Crystal  Symmetry  System  Functional  Remark  Result  expt.
lanthanum silver oxysulfide  P3m1, trigonal  +6.75% shear strain between [1-100] and [0001]  PBE+D3(BJ)  -  calculated smallest valence-to-conduction band gap at the same k-point 0.189 eV  -
BaIr2B2  I4/mmm  -  PBEsol  -  out-of-plane (c-axis) ρλ product 37.06 10⁻¹⁶ Ω m²  -
Rb4KNaAu2O2  P4/mmm, tetragonal  -4.5% biaxial strain in the (001) plane  PBEsol  -  unit-cell edge length a 5.301 angstrom; unit-cell edge length c 9.796 angstrom; calculated density 5.006 g/cm³; mean NN distance 2.723 angstrom; shortest K–neighbor distance in the first coordination shell 2.646 angstrom; largest K–ligand distance in the first coordination shell 2.646 angstrom  -
anatase-type zirconia  -  -  rSCAN  -  calculated smallest valence-to-conduction band gap at the same k-point 4.695 eV  ZrO2 (monoclinic, P21/c): smallest direct gap 5.3 eV (electron energy loss spectroscopy)
Rh2O3  R-3c  +0.8% biaxial strain in the (0001) plane  PBE  without LO-TO splitting  maximum zone-center phonon frequency (no LO-TO splitting) 581 1/cm  -
CdTeMoO6  -  nanosheet  r2SCAN+rVV10  -  EA 4.71 eV  -
SnPb  Fm-3m, cubic  -  r2SCAN+rVV10  -  electronic density of states near the Fermi level (within about 0.2 eV) 0.564 states/eV per atom  -
WMoGeSi3  P4mm, tetragonal  +3.6% biaxial strain in the (001) plane, other dimensions held  PET-MAD-S 1.6 (machine-learned potential)  -  strain-induced change in total energy 48.11 meV atom⁻¹; mean biaxial stress (tension positive) 14.59 GPa  -
MoSi2C3  P3m1  -  SevenNet-l3i5 (machine-learned potential)  -  ΔH_f 0.02 eV atom⁻¹  -
thallium lead iodide  Pm-3m, cubic  -  PBEsol  -  orientationally averaged effective hole mass (harmonic average) 0.137 mₑ  -
Cs2SbNbO6  P4/mmm, tetragonal  -  MACE-MPA-0 (machine-learned potential)  -  shear modulus (VRH average) 89.94 GPa; Young's modulus (Voigt–Reuss–Hill average) 218.1 GPa; C11 243.6 GPa; C12 71.27 GPa; C13 64.24 GPa; C33 251.4 GPa  -
LuNi2B2Ge  I4/mmm, tetragonal  -  LDA  -  electronic density of states near the Fermi level (within about 0.2 eV) 0.352 states/eV per atom  -
SnYSbS4  I-4m2, tetragonal  -  LAK  -  calculated bandgap energy 0.00 eV  -
LaLuO3  P21/m  -  MACE-MPA-0 (machine-learned potential)  -  lowest optical phonon frequency at Γ (imaginary shown as negative) 72.75 1/cm  -
Sn2NP  R-3m, rhombohedral  -  PET-OMat-S (machine-learned potential)  without LO-TO splitting  maximum zone-center phonon frequency (no LO-TO splitting) 239 1/cm  -
hexagonal InGaO3  P63/mmc, hexagonal  on the lattice of LuGaO3  LAK  -  orientationally averaged effective hole mass (harmonic average) 1.553 mₑ  -